First-principles data

WC predicts that ErPtP (space group F-43m, cubic) has a density of states within about 0.2 eV of the Fermi level of 5.538 states/eV per atom, a mean Fermi velocity of 0.359 10⁵ m/s, a spin polarisation near the Fermi level of -95.65 % and a largest spin moment on one atom of 2.654 μB.

r²SCAN gives Ti2AlAg (space group P4/mmm, tetragonal) a volume of 16 Å³/atom.

r²SCAN gives chalcopyrite CdSnSb2 ((100) plane strained biaxially by -1.2%) a lattice constant c of 12.82 Å, a density of 5.695 g/cm³, a mean distance to the nearest neighbour of 2.820 Å, a shortest distance from Cd to its first shell of neighbours of 2.818 Å, a longest distance from Cd to its first shell of neighbours of 2.818 Å and a strain normal to the (100) plane of 1.329 %.

GGA-PBEsol predicts that MgLaPt2Zn2 (space group P-3m1, trigonal) has a lowest optical phonon at the zone centre (negative if imaginary) of 62.09 cm⁻¹.

GGA-PBEsol gives AlGa3S4Te2 (space group Cm, monoclinic) (remark: doubtful) a hole mass (harmonic mean over directions) of 0.583 m_e.

r²SCAN gives Ca2PdNiZn (space group Imm2, orthorhombic) ((001) plane strained biaxially by +1.5%) a lowest optical phonon at the zone centre (negative if imaginary) of 100.6 cm⁻¹.

Experimentally, AgAlS2 (I-42d) has a band gap of 3.13 eV (single crystal, room-temperature gap). HSE predicts that AgAlS2 (space group P-4m2, tetragonal) has a theoretical smallest direct gap of 2.693 eV.

PBEsol+D3(BJ) predicts that MgCdSn2As4 (space group I-4, tetragonal) has a volume of 27 Å³/atom.

GGA-PBEsol gives Ta2CoAl3 (space group R-3m) (at 2.5 GPa) a volume of 14 Å³/atom.

PET-OMat-S (machine-learned potential) gives Mg3AgCu2 (space group P-3m1) a bulk modulus of 66 GPa.

GGA-PBEsol gives Ti4InSiC2 (space group P-6m2, hexagonal) a formation energy of -0.8 eV/atom.

HSE predicts that Sc3AuGa2AlGe2 (space group Amm2) has a density of states within about 0.2 eV of the Fermi level of 0.326 states/eV per atom.

HISS gives Ti2Ir3Al (space group P4/mmm) (remark: without LO-TO splitting) a highest zone-center phonon frequency of 403 cm-1.

PET-OMat-S (machine-learned potential) predicts that ordered Ga0.5Al0.5P (space group P-4m2, tetragonal) (ε_[100] = +1.5%, uniaxial) has a volume of 21 Å³/atom.

GW (G0W0@r2SCAN) gives Cd5Hg2S6Se (space group Imm2, orthorhombic) a theoretical smallest direct gap of 0.979 eV.

PET-OMAD-S (machine-learned potential) gives Hf6NiGe2 (space group P-62m, hexagonal) (ε_[0001] = +1%, uniaxial) a volume of 19 Å³/atom.